{"compound": "AlIn2P3", "space_group": "No. 164", "method": "vdW-DF3-opt2", "average DOS within approximately ±0.2 eV of the Fermi level [states/eV per atom]": 0.499}
{"compound": "PdPtSb2", "space_group": "P-3m1", "method": "vdW-DF2", "average DOS within approximately ±0.2 eV of the Fermi level [states/eV per atom]": 0.543}
{"compound": "Ti3Pt2Si", "space_group": "P4/mmm", "method": "optB88-vdW", "average DOS within approximately ±0.2 eV of the Fermi level [states/eV per atom]": 0.937, "Voigt–Reuss–Hill shear modulus [GPa]": 66.38, "E_VRH [GPa]": 176.8, "single-crystal elastic constant C11 [GPa]": 282.6, "single-crystal elastic constant C12 [GPa]": 103.2, "single-crystal elastic constant C13 [GPa]": 128.0}
{"compound": "CoTiO3", "space_group": "R-3", "method": "PBEsol+SOC", "average DOS within approximately ±0.2 eV of the Fermi level [states/eV per atom]": 0.627, "highest spin magnetic moment among all atomic sites [Bohr magnetons]": 2.528, "largest orbital moment magnitude on any atom [Bohr magnetons]": 0.164, "experiment": "ordered moment 3.08 μB (for Co, at 1.5 K, by neutron diffraction, on a powder)"}